Calculated properties

CdCl2 (C2/m), Zn substituting for Cd, 1 in 12 by PBE+D3(BJ) → a 6.637 Å, b lattice parameter 3.832 Å, unit-cell edge length c 6.234 Å, avg. dopant–NN distance (6 neighbors) 2.500 Å, change in average atomic volume -1.234 %
(001)-oriented rocksalt zinc(II) oxide surface (Fm-3m, no. 225), 4.3 Å film by MS2 → electron affinity (EA) 4.36 eV [lab value: ZnO (P63mc): electron affinity 4.35 eV (approximate)]
FePd (iron palladium) (R-3m, no. 166), (11-20) face, 5.4 Å film by r²SCAN (remark: doubtful: it includes the strain energy of another functional's geometry) → specific surface energy 1.77 J m⁻²
rock-salt TiN (Fm-3m), (001) surface, 6.4 Å film by MEAM (force field) → specific surface energy 1.79 J m⁻²
HfZrO4 (HZO) (Pc, no. 7), (010) face, 10.5 Å film by PBE (remark: doubtful: the cells may differ in a second way, such as a distortion that only some of them made, so their differences needn't come from the stated change) → VBM depth below vacuum 7.35 eV
Cd5SeTe4 (R3m, no. 160) by HSE06 → calculated minimum direct band gap 1.151 eV [lab value: Cd5SeTe4 (alloy, F-43m): band gap 1.43 eV (photoluminescence)]
ZrO2 (P42/nmc), (100) surface, 9.1 Å film by PBE → specific surface energy 1.32 J m⁻² [lab value: ZrO2 (tetragonal, P42/nmc): mean surface energy 0.9 J/m² (powder, nanostructure, surface enthalpy, nanocrystalline, area from XRD crystallite size, oxide melt solution calorimetry)]
WSTe (P63mc, no. 186), sheet, 3 layers by optB88-vdW (remark: doubtful) → work function Φ 3.17 eV
GaS (gallium(II) sulfide), neutral antisite gallium on the sulfur sublattice (Ga(S)) in a sheet, 36-atom cell, S-rich by LDA (remark: doubtful: it includes the strain energy of another functional's geometry) → ΔE_f 4.97 eV
(100)-oriented SnCoAg2 surface (P4/nmm, no. 129), 4.1 Å film by PBE (remark: doubtful: it includes the strain energy of another functional's geometry) → specific surface energy 0.86 J m⁻²
(010)-oriented RbKCs2S6 surface (Cm, no. 8), 11.4 Å film by HSE06@PBE → VBM depth below vacuum 5.14 eV
Ga3As2Sb (Imm2, no. 44) by PBE+U → calculated ε(lowest unoccupied) − ε(highest occupied) 0.062 eV
(110)-oriented zincblende aluminum nitride surface, 10.9 Å film by PBE0@PBE → VBM depth below vacuum 6.91 eV [lab value: AlN (P63mc): ionisation energy 9.5 eV (air-exposed epitaxial film, unchanged after sputter and anneal, synchrotron ARUPS)]
β-silicon nitride (P63/m, no. 176), neutral interstitial silicon (Si(i)), 28-atom cell by HSE06@PBE → calculated largest spacing between adjacent energy levels near the Fermi level 2.829 eV, calculated ε(lowest unoccupied) − ε(highest occupied) 1.155 eV [lab value: undoped Si3N4 (amorphous): band gap 5.0 eV (298 K)]
2H-niobium disulphide, sheet, 4 layers by LDA (VWN) → density of states within about 0.2 eV of the Fermi energy 0.858 states/eV per atom
(100)-oriented Ni2CoSi6 surface (I4/mmm, no. 139), 3.8 Å film by PBE → density of states within about 0.2 eV of the Fermi energy 0.444 states/eV per atom
Ga (Cmce), (010) surface, 7.6 Å film by LDA → specific surface energy 1.06 J m⁻² [lab value: Ga (Cmce): mean surface energy 0.77 J/m² (293 K)]
wurtzite zinc telluride by PET-OMAD-S+D3(BJ) (machine-learned potential) → volume per atom 27.0 Å3/atom [lab value: volume 27.59 Å³/atom (diffraction)]
TiZr2HfO8 (P-42m, no. 111), neutral oxygen-site vacancy (V(O)) (4-fold site), 24-atom cell, from the pure elements by PBE → ΔE_f 5.55 eV
LiNbO3-type lithium tantalate by PBEsol → a 5.139 Å, unit-cell edge length c 13.77 Å, crystallographic density D_x 7.463 g/cm^3, avg. NN distance r_NN 1.944 Å, mean Ta–neighbor distance (6 nearest neighbors) 1.989 Å [lab value: a = 5.153, c = 13.755 Å (rhombohedral), density 7.465 g/cm³ (congruent, 48.5% Li/(Li+Ta), bulk)]
GaAl6BP8 (P-42m), neutral P vacancy (next to 1 B), 32-atom cell by PBEsol+D3(BJ) (remark: doubtful: the moment doesn't fit the electron count, so bands are partly filled on this k-mesh) → net spin magnetization integrated over the cell 0.743 Bohr magnetons, maximum atom-resolved spin moment 0.049 Bohr magnetons
Fe3Mn3HfSi5Ge (P1, no. 1) by PET-OMat-S (machine-learned potential) (remark: not the ground state) → volume per atom 12.7 Å3/atom
(0001)-oriented Cd2SrAs2 surface (P-3m1, no. 164), 14.7 Å film by HSEsol → calculated bandgap energy 0.97 eV
NaH (Fm-3m) by LDA → calculated minimum direct band gap 4.543 eV
Cd3SSe2 (Cm) by r²SCAN → a 15.79 Å, b lattice parameter 4.281 Å, unit-cell edge length c 10.18 Å, lattice angle β of the conventional cell 105.3 degrees
BiTaSe4, sheet by r²SCAN → density of states within about 0.4 eV of the Fermi energy 0.226 states/eV per atom
delafossite PdCoO2 (R-3m), N substituting for O, 7.14% N by WC (remark: doubtful) → density of states within about 0.4 eV of the Fermi energy 0.498 states/eV per atom
BiAuAsCl (R3m, no. 160), sheet, 3 layers by vdW-DF-C09 → density of states within about 0.2 eV of the Fermi energy 0.648 states/eV per atom
SnSiO4 (P-421m), (100) surface, 8.9 Å film by PBEsol → electron affinity (EA) 5.75 eV
Al2InCaAs (P3m1, no. 156), neutral antisite arsenic on the calcium sublattice (As(Ca)), 30-atom cell by PBE → average outward relaxation of the first-neighbor shell around the defect -0.118 Å, largest host-atom relaxation distance 0.268 Å
Ga4P3As (Amm2, no. 38) by GLLB-SC → calculated bandgap energy 1.97 eV [lab value: GaP0.75As0.25 (alloy, F-43m): band gap 2.12 eV (300 K, indirect, single-crystal epitaxial film, optical measurement)]
MoGeSi (Cmcm), W substituting for Mo, 12.5% W by PBE → density of states within about 0.4 eV of the Fermi energy 0.196 states/eV per atom